Zr2NbIr2 (space group Immm), on the lattice of Zr2NbCo2 / optPBE-vdW / calculated band gap E<sub>g</sub>: 0.00 eV
WO<sub>3</sub> (space group Pbcm), +0.75% strain applied along the [100] axis / HSE06 / atomic volume: 13.9 Å³ per atom [lab value: unstrained WO3 (P21/c): volume 13.24 Å³/atom (diffraction)]
Al<sub>4</sub>N<sub>3</sub>P (space group P3m1), at 6 GPa / LDA / average DOS within approximately ±0.2 eV of the Fermi level: 0.107 states/eV per atom
Ir<sub>2</sub>PtNi (space group I-4m2), +0.75% (001) biaxial strain / r²SCAN / lowest optical phonon frequency at Γ (imaginary shown as negative): 139.0 cm-1
Mn2CoIn (space group F-43m) / optPBE-vdW (remark: not the ground state) / average DOS within approximately ±0.2 eV of the Fermi level: 0.717 states/eV per atom / mean Fermi velocity ⟨v<sub>F</sub>⟩: 3.074 10⁵ m/s / spin polarization P close to the Fermi level: -30.10 % / max. atomic spin moment m<sub>s</sub>: 3.416 μ_B
γ-GaSe (space group R3m), -2% strain applied along the [1-100] axis / HSE06+D3 / calculated band gap E<sub>g</sub>: 2.00 eV [lab value: unstrained GaSe (R3m): band gap 2.1 eV (Photoluminescence)]
Pt<sub>2</sub>Cu<sub>3</sub>Ag<sub>3</sub> (space group Fmmm) / MS0 / formation energy from the elements: 0.03 eV atom⁻¹
Hf6N2O (space group P-31m) / LDA / average DOS within approximately ±0.2 eV of the Fermi level: 0.683 states/eV per atom
NbSiC2 (space group R3m) / PBEsol (remark: without LO-TO splitting) / maximum zone-center phonon frequency (no LO-TO splitting): 699 cm-1
Ca<sub>3</sub>Sb<sub>2</sub>S<sub>4</sub>Te<sub>2</sub> (space group R-3m), +1.5% (0001) biaxial strain / B1WC / calculated lowest direct bandgap: 1.512 eV
Au<sub>7</sub>Co (space group Fm-3m) / PBEsol (remark: not the ground state) / B<sub>0</sub>: 168 GPa
Hg3STe2 (space group Imm2) / PET-OMAD-S (machine-learned potential) / B<sub>0</sub>: 45 GPa
ordered Ba<sub>0.75</sub>Sr<sub>0.25</sub> (space group Fm-3m) / r²SCAN / electrical resistivity at 300 K: 52.7 μΩ·cm
antiperovskite Co<sub>3</sub>InN / LDA (VWN) / average DOS within approximately ±0.2 eV of the Fermi level: 0.781 states/eV per atom / spin polarization P close to the Fermi level: -28.43 % / max. atomic spin moment m<sub>s</sub>: 0.799 μ_B
ZnTe (space group P6<sub>4</sub>22), +2.4% (11-20) biaxial strain / LDA / lowest optical phonon frequency at Γ (imaginary shown as negative): 47.35 cm-1
Ti2PtPdGa2 (space group P-6m2), at 12 GPa / HSE06 / lowest optical phonon frequency at Γ (imaginary shown as negative): 60.49 cm-1
TiV<sub>2</sub>SiC<sub>4</sub> (space group P3m1) / BEEF-vdW / atomic volume: 11.7 Å³ per atom
Tl2ZrCl4I2 (space group C2/m) / rSCAN / CBM effective mass: 1.75 m_e
Cs<sub>2</sub>ZrBr<sub>5</sub>I (space group I4mm), +1.6% (100) biaxial strain / rev-vdW-DF2 / calculated band gap E<sub>g</sub>: 2.17 eV
AgLa₃N₃ (space group P4/mmm, no. 123) / LDA / average DOS within approximately ±0.2 eV of the Fermi level: 0.324 states/eV per atom
NaKS (space group F-43m) / LDA / calculated band gap E<sub>g</sub>: 2.38 eV
ordered Sn<sub>0.25</sub>Ge<sub>1.75</sub>C (space group P3m1) / r²SCAN (remark: without LO-TO splitting) / maximum zone-center phonon frequency (no LO-TO splitting): 674 cm-1
Na<sub>3</sub>LuCl<sub>6</sub> (space group R3) / PBEsol / CBM effective mass: 0.40 m_e
ordered In<sub>0.75</sub>Ga<sub>0.25</sub>Sb (space group I-42m) / PBEsol / Voigt–Reuss–Hill shear modulus: 22.69 GPa / E<sub>Hill</sub>: 58.21 GPa / C11: 65.21 GPa / C12: 34.34 GPa / C13: 34.45 GPa / C33: 65.27 GPa
BaAgInSn<sub>2</sub> (space group Imm2) / optB88-vdW / average DOS within approximately ±0.2 eV of the Fermi level: 0.361 states/eV per atom
Ba<sub>3</sub>MgO<sub>4</sub> (space group Cmmm) / r²SCAN / CBM effective mass: 0.57 m_e
Sc<sub>2</sub>InAlN<sub>4</sub> (space group P4mm), +2.25% (001) biaxial strain / HSE06 / lattice parameter a: 3.233 Å / length of lattice vector c: 8.668 Å / calculated density: 5.273 g/cm^3 / avg. NN distance r<sub>NN</sub>: 2.099 Å / shortest In nearest-neighbour distance: 2.144 Å / largest In–ligand distance in the first coordination shell: 2.289 Å
MgZr<sub>3</sub> (space group P-6m2) / HSE06 / lowest optical phonon frequency at Γ (imaginary shown as negative): 54.09 cm-1
SrGa<sub>2</sub>O<sub>4</sub> (space group C2), at the lattice parameters of SrAl<sub>2</sub>O<sub>4</sub> / PBEsol / lowest optical phonon frequency at Γ (imaginary shown as negative): 73.50 cm-1 / mean electronic dielectric constant ε<sub>∞</sub>: 3.499 / static refractive index n(0) averaged over directions: 1.870
Cd<sub>6</sub>PtAg (space group Amm2) / AM05 (remark: doubtful: it includes the strain energy of another functional's geometry) / formation energy from the elements: -0.11 eV atom⁻¹
MgY<sub>3</sub>C (space group Pm-3m) / HSE06 / B<sub>0</sub>: 71 GPa
La<sub>2</sub>Ru<sub>3</sub>Mn (space group R-3m) / SevenNet-l3i5 (machine-learned potential) (remark: without LO-TO splitting) / maximum zone-center phonon frequency (no LO-TO splitting): 149 cm-1